{"formula": "FrKSb3", "sg": "Fmmm", "xc": "r²SCAN+rVV10", "n(K 3p) per atom summed over filled states": 6.0, "centroid of the occupied K 3p PDOS (EF = 0) [eV]": -15.02, "n(Sb 5s) per atom summed over filled states": 1.7, "centroid of the occupied Sb 5s PDOS (EF = 0) [eV]": -9.34, "n(Sb 5p) per atom summed over filled states": 3.7, "centroid of the occupied Sb 5p PDOS (EF = 0) [eV]": -2.54}
{"formula": "Ti2CrSi2", "sg": "P4/mbm, No. 127", "xc": "r²SCAN", "real part of the dielectric constant at a wavelength of 633 nm": 8.2, "imaginary part of the dielectric constant at a wavelength of 633 nm": 24}
{"formula": "Zr2MoAl3", "sg": "R-3m, No. 166", "xc": "r²SCAN", "nearest-neighbour Al–Al distance [angstrom]": 2.66, "minimum Mo–Al interatomic distance [angstrom]": 2.67, "minimum Zr–Al interatomic distance [angstrom]": 3.10}
{"formula": "Ca2Cu3Ga4Al", "sg": "P-4m2", "xc": "r²SCAN", "bare Drude plasma energy [eV]": 6.02, "minimum principal-axis bare plasma energy ħω_p,min [eV]": 5.13, "lowest volume plasmon energy Ep [eV]": 13.43, "−Re(ε)/Im(ε) at a wavelength of 633 nm": 0.54, "fraction of incident sunlight absorbed by an opaque specimen [%]": 31, "T_vis of a 10 nm film [%]": 31}
{"formula": "BaMoCoP2", "sg": "I-4m2, No. 119", "xc": "r²SCAN", "Mo quadrupolar coupling magnitude [MHz]": 2.31, "highest-frequency Mo NQR line [MHz]": 0.692, "electric field gradient Vzz at Co [×10²¹ V/m²]": 4.76, "asymmetry parameter of the electric field gradient at Co": 0.06, "Co quadrupolar coupling magnitude [MHz]": 48.3, "highest-frequency Co NQR line [MHz]": 10.3}
{"formula": "NaCuAlF6", "sg": "C2/c, No. 15", "xc": "r²SCAN+U", "V/N [Å^3/atom]": 11.9}
{"formula": "Hf2MnAg", "sg": "P4/mmm, No. 123", "xc": "r²SCAN", "n(Hf 5d) per atom summed over filled states": 3.1, "centroid of the occupied Hf 5d PDOS (EF = 0) [eV]": -2.29, "n(Mn 3d) per atom summed over filled states": 6.0, "centroid of the occupied Mn 3d PDOS (EF = 0) [eV]": -1.62, "n(Ag 4d) per atom summed over filled states": 9.7, "centroid of the occupied Ag 4d PDOS (EF = 0) [eV]": -5.53}
{"formula": "GdCd3", "sg": "P63/mmc, No. 194", "xc": "r²SCAN", "shear modulus G [GPa]": 17.5, "modulus of elasticity [GPa]": 48.0, "Poisson's ratio": 0.37, "crystallographic density Dx [g/cm^3]": 8.68, "bulk modulus under hydrostatic loading [GPa]": 60.8, "universal anisotropy index A^U": 2.2}
{"formula": "FeRuIr6", "sg": "P4/mmm, No. 123", "xc": "r²SCAN", "incompressibility [GPa]": 335}
{"formula": "K3BiTe3", "sg": "P213, No. 198", "xc": "r²SCAN+rVV10", "V/N [Å^3/atom]": 38.7, "measured": "volume 39.82 Å³/atom (diffraction)"}
{"formula": "CsRbHgF6", "sg": "P3m1, No. 156", "xc": "r²SCAN", "magnitude of ms(Hg) with SOC [μB]": 0.57, "magnitude of ms(F) with SOC [μB]": 0.23}
{"formula": "V12FeGa3", "sg": "Pmmm, No. 47", "xc": "r²SCAN", "V/N [Å^3/atom]": 13.2}
{"formula": "Y2Ga3Ge2", "sg": "C2/m, No. 12", "xc": "r²SCAN", "bare Drude plasma energy [eV]": 4.61, "minimum principal-axis bare plasma energy ħω_p,min [eV]": 4.18, "lowest volume plasmon energy Ep [eV]": 14.72, "−Re(ε)/Im(ε) at a wavelength of 633 nm": 0.12, "fraction of incident sunlight absorbed by an opaque specimen [%]": 36, "T_vis of a 10 nm film [%]": 15}
{"formula": "CeNiRu2B2", "sg": "Cmmm, No. 65", "xc": "r²SCAN", "reflectance at 450 nm [%]": 55, "reflectance at 550 nm [%]": 54, "reflectance at 633 nm [%]": 56, "reflectance at 650 nm [%]": 57}
{"formula": "Ca4Bi2S", "sg": "I4/mmm, No. 139", "xc": "r²SCAN+rVV10", "n(Bi 6s) per atom summed over filled states": 1.8, "Bi 6s-band center vs. VBM (occupied states) [eV]": -10.04, "n(Bi 6p) per atom summed over filled states": 4.9, "Bi 6p-band center vs. VBM (occupied states) [eV]": -1.47, "n(S 3p) per atom summed over filled states": 5.4, "S 3p-band center vs. VBM (occupied states) [eV]": -4.39}
{"formula": "CsCdAlCl6", "sg": "P312, No. 149", "xc": "r²SCAN+rVV10", "ΔEf [eV atom⁻¹]": -1.83}
{"formula": "Zr4Co4Si7", "sg": "I4/mmm, No. 139", "xc": "r²SCAN", "ε″ (interband, 0.5 eV)": 77, "ε″ (interband, 0.75 eV)": 51, "ε″ (interband, 1 eV)": 31, "ε″ (interband, 1.25 eV)": 26, "ε″ (interband, 1.5 eV)": 20, "ε″ (interband, 2 eV)": 16}
{"formula": "La2Pt3CuP4", "sg": "P-4m2, No. 115", "xc": "r²SCAN", "reflectance at 450 nm [%]": 45, "reflectance at 550 nm [%]": 40, "reflectance at 633 nm [%]": 41, "reflectance at 650 nm [%]": 41}
{"formula": "Ag3CrS4", "sg": "Pmn21", "xc": "r²SCAN", "minimum Cr–S interatomic distance [angstrom]": 2.14, "minimum Ag–S interatomic distance [angstrom]": 2.50}
{"formula": "C12H32N2O9", "sg": "C2, No. 5", "xc": "r²SCAN+rVV10", "incompressibility [GPa]": 17}
{"formula": "CaCo2(PO4)2", "sg": "C2/c, No. 15", "xc": "HSE", "computed minimum vertical gap between the valence and conduction bands [eV]": 4.55}
{"formula": "Bi2MgTe4", "sg": "R-3m", "xc": "r²SCAN+rVV10", "band gap pressure coefficient [meV/GPa]": -123, "computed band gap volume deformation potential [eV]": 3.73, "computed hydrostatic deformation potential of the lowest direct gap (dE/d ln V) [eV]": 3.73, "bulk modulus under hydrostatic loading [GPa]": 30.4}
{"formula": "Cu6InO8", "sg": "Fm-3m, No. 225", "xc": "r²SCAN", "net magnetization [T]": 0.055, "spin polarization at the Fermi level [%]": 4}
{"formula": "ZnGaAl", "sg": "Amm2", "xc": "r²SCAN", "real part of the dielectric constant at a wavelength of 633 nm": -33, "imaginary part of the dielectric constant at a wavelength of 633 nm": 36}